Calculated properties

Task: estimate the DFT (PBEsol) result for RhTa$_5$ (space group #123).
Answer: c$_{33}$ 308.3 GPa, c$_{44}$ 80.13 GPa, free-carrier plasma energy averaged over all directions 5.788 eV, bare in-plane plasma frequency ω$_p$,ab 6.379 eV, free-carrier plasma energy in the c direction 4.373 eV and ⟨ρλ⟩ (orientational average) 8.758 10⁻¹⁶ Ω m²

Q: What does DFT (PBEsol) give for C$_5$NbSi$_4$ (space group #119)?
A: The c$_{33}$ is 359.1 GPa, the c$_{44}$ is 109.0 GPa, the ν (Hill average) is 0.282, the isotropic aggregate V$_P$ is 9.472 km s⁻¹, the transverse wave speed c$_T$ in a polycrystalline solid is 5.219 km s⁻¹ and the Debye temperature from elastic constants is 776.8 K.

Task: estimate the WC result for N$_3$TaW$_2$ (space group #123).
Answer: c$_{33}$ 776.0 GPa, c$_{44}$ 170.0 GPa, ν (Hill average) 0.248, isotropic aggregate V$_P$ 6.765 km s⁻¹, transverse wave speed c$_T$ in a polycrystalline solid 3.917 km s⁻¹ and Debye temperature from elastic constants 568.6 K

Task: estimate the DFT (PBEsol) result for AgCu$_3$MgY (space group #160).
Answer: c$_{33}$ 169.0 GPa, c$_{44}$ 41.88 GPa, ν (Hill average) 0.306, isotropic aggregate V$_P$ 4.805 km s⁻¹, transverse wave speed c$_T$ in a polycrystalline solid 2.542 km s⁻¹ and Debye temperature from elastic constants 334.6 K

Task: estimate the DFT (LDA) result for GaI$_4$Li$_3$ (space group #139).
Answer: c$_{33}$ 55.98 GPa, c$_{44}$ 11.17 GPa, highest zone-center phonon frequency of the computed cell 268.2 cm⁻¹, ν (Hill average) 0.255, isotropic aggregate V$_P$ 3.094 km s⁻¹ and transverse wave speed c$_T$ in a polycrystalline solid 1.774 km s⁻¹

Q: What does DFT (PBEsol) give for BaCu$_2$P$_2$Sr (space group #164)?
A: The c$_{33}$ is 102.4 GPa, the c$_{44}$ is 42.16 GPa, the ν (Hill average) is 0.241, the isotropic aggregate V$_P$ is 4.898 km s⁻¹, the transverse wave speed c$_T$ in a polycrystalline solid is 2.861 km s⁻¹ and the Debye temperature from elastic constants is 341.2 K.

Task: estimate the DFT (PBEsol) result for AsCs$_2$F$_5$ (space group #107).
Answer: c$_{33}$ 31.10 GPa, c$_{44}$ 6.68 GPa, ν (Hill average) 0.321, isotropic aggregate V$_P$ 2.529 km s⁻¹, transverse wave speed c$_T$ in a polycrystalline solid 1.298 km s⁻¹ and Debye temperature from elastic constants 153.8 K

Task: estimate the hybrid DFT (HSE06) result for ZrCo3Si2 (space group P6/mmm).
Answer: c$_{33}$ 487.1 GPa, c$_{44}$ 135.5 GPa, ν (Hill average) 0.226, isotropic aggregate V$_P$ 7.673 km s⁻¹, transverse wave speed c$_T$ in a polycrystalline solid 4.568 km s⁻¹ and Debye temperature from elastic constants 649.6 K

Task: estimate the DFT (PBEsol) result for CZnZr$_2$ (space group #194).
Answer: c$_{33}$ 177.0 GPa, c$_{44}$ 13.96 GPa and ν (Hill average) 0.362

Q: What does DFT (PBEsol) give for AsC$_2$GaTa$_4$ (space group #187)?
A: The c$_{33}$ is 326.0 GPa, the c$_{44}$ is 178.3 GPa, the ν (Hill average) is 0.261, the isotropic aggregate V$_P$ is 5.405 km s⁻¹, the transverse wave speed c$_T$ in a polycrystalline solid is 3.074 km s⁻¹ and the Debye temperature from elastic constants is 422.4 K.

Task: estimate the optB88-vdW result for CuInS$_4$Si (space group #82).
Answer: c$_{33}$ 64.71 GPa, c$_{44}$ 28.29 GPa, ν (Hill average) 0.303, isotropic aggregate V$_P$ 4.446 km s⁻¹, transverse wave speed c$_T$ in a polycrystalline solid 2.364 km s⁻¹ and Debye temperature from elastic constants 280.2 K

Task: estimate the hybrid DFT (HSE06) result for AlCaLa$_2$ (space group #99).
Answer: c$_{33}$ 47.19 GPa, c$_{44}$ 25.61 GPa, ν (Hill average) 0.213, isotropic aggregate V$_P$ 3.677 km s⁻¹, transverse wave speed c$_T$ in a polycrystalline solid 2.219 km s⁻¹ and Debye temperature from elastic constants 226.3 K

Task: estimate the HISS result for Al$_3$Ti$_4$ (space group #191).
Answer: c$_{33}$ 229.9 GPa, c$_{44}$ 112.2 GPa, ν (Hill average) 0.163, isotropic aggregate V$_P$ 8.287 km s⁻¹, transverse wave speed c$_T$ in a polycrystalline solid 5.259 km s⁻¹ and Debye temperature from elastic constants 684.6 K

Task: estimate the DFT (PBEsol) result for PTi$_6$ (space group #162).
Answer: c$_{33}$ 181.7 GPa, c$_{44}$ 59.02 GPa, ν (Hill average) 0.286, isotropic aggregate V$_P$ 6.467 km s⁻¹, transverse wave speed c$_T$ in a polycrystalline solid 3.538 km s⁻¹ and Debye temperature from elastic constants 455.6 K

Task: estimate the hybrid DFT (HSE06) result for CaSiZn (space group #109).
Answer: c$_{33}$ 160.1 GPa, c$_{44}$ 35.84 GPa, ν (Hill average) 0.248, isotropic aggregate V$_P$ 5.559 km s⁻¹, transverse wave speed c$_T$ in a polycrystalline solid 3.220 km s⁻¹ and Debye temperature from elastic constants 382.2 K

Task: estimate the DFT (PBEsol) result for Al$_3$Ge$_2$Mg$_3$Pd (space group #189).
Answer: c$_{33}$ 128.1 GPa, c$_{44}$ 41.64 GPa, ν (Hill average) 0.277, isotropic aggregate V$_P$ 5.670 km s⁻¹, transverse wave speed c$_T$ in a polycrystalline solid 3.147 km s⁻¹ and Debye temperature from elastic constants 402.2 K

Q: What does DFT (PBEsol) give for CdLa$_2$O$_6$Pb (space group #146)?
A: The c$_{33}$ is 98.98 GPa, the c$_{44}$ is 33.26 GPa, the ν (Hill average) is 0.344, the isotropic aggregate V$_P$ is 4.448 km s⁻¹, the transverse wave speed c$_T$ in a polycrystalline solid is 2.169 km s⁻¹ and the Debye temperature from elastic constants is 292.9 K.

Q: What does DFT (PBEsol) give for α-quartz GeO2 (space group P3221)?
A: The c$_{33}$ is 103.2 GPa, the c$_{44}$ is 31.72 GPa, the ν (Hill average) is 0.231, the isotropic aggregate V$_P$ is 4.115 km s⁻¹, the transverse wave speed c$_T$ in a polycrystalline solid is 2.435 km s⁻¹ and the Debye temperature from elastic constants is 336.3 K.
Experimentally, it has a C33 of 118 GPa (single crystal, Brillouin scattering), a C44 of 37 GPa (single crystal, Brillouin scattering), a longitudinal speed of sound of 4.1 km/s (α-quartz, polycrystal) and a transverse speed of sound of 2.55 km/s (α-quartz, polycrystal). Experimentally, GeO2 (amorphous, vitreous) has a Poisson's ratio of 0.19 (77 K). Experimentally, GeO2 (tetragonal, P42/mnm) has a Debye temperature of 870 K.

Task: estimate the DFT (PBEsol) result for BaMg$_2$O$_8$P$_2$ (space group #147).
Answer: c$_{33}$ 103.4 GPa, c$_{44}$ 22.00 GPa, ν (Hill average) 0.349, isotropic aggregate V$_P$ 5.808 km s⁻¹, transverse wave speed c$_T$ in a polycrystalline solid 2.795 km s⁻¹ and Debye temperature from elastic constants 377.4 K

Task: estimate the DFT (PBEsol) result for GaNb$_4$Si (space group #97).
Answer: c$_{33}$ 299.9 GPa, c$_{44}$ 134.9 GPa, ν (Hill average) 0.260, isotropic aggregate V$_P$ 6.541 km s⁻¹, transverse wave speed c$_T$ in a polycrystalline solid 3.727 km s⁻¹ and Debye temperature from elastic constants 486.1 K

Task: estimate the hybrid DFT (HSE06) result for Ag$_2$GaO$_4$Sb (space group #164).
Answer: c$_{33}$ 344.8 GPa, c$_{44}$ 11.94 GPa, ν (Hill average) 0.392, isotropic aggregate V$_P$ 4.648 km s⁻¹, transverse wave speed c$_T$ in a polycrystalline solid 1.958 km s⁻¹ and Debye temperature from elastic constants 271.7 K

Q: What does hybrid DFT (HSE06) give for ScZr$_4$ (space group #87)?
A: The c$_{33}$ is 109.5 GPa, the c$_{44}$ is 45.84 GPa, the ν (Hill average) is 0.319, the isotropic aggregate V$_P$ is 4.703 km s⁻¹, the transverse wave speed c$_T$ in a polycrystalline solid is 2.426 km s⁻¹ and the Debye temperature from elastic constants is 282.4 K.

Q: What does hybrid DFT (HSE06) give for ReTa$_5$ (space group #123)?
A: The c$_{33}$ is 322.5 GPa, the c$_{44}$ is 117.5 GPa, the ν (Hill average) is 0.306, the isotropic aggregate V$_P$ is 4.621 km s⁻¹, the transverse wave speed c$_T$ in a polycrystalline solid is 2.442 km s⁻¹ and the Debye temperature from elastic constants is 313.8 K.

Q: What does DFT (PBEsol) give for Cu$_2$MoPt$_3$ (space group #123)?
A: The c$_{33}$ is 298.6 GPa, the c$_{44}$ is 131.3 GPa, the free-carrier plasma energy averaged over all directions is 5.577 eV, the bare in-plane plasma frequency ω$_p$,ab is 6.075 eV, the free-carrier plasma energy in the c direction is 4.418 eV and the ⟨ρλ⟩ (orientational average) is 8.937 10⁻¹⁶ Ω m².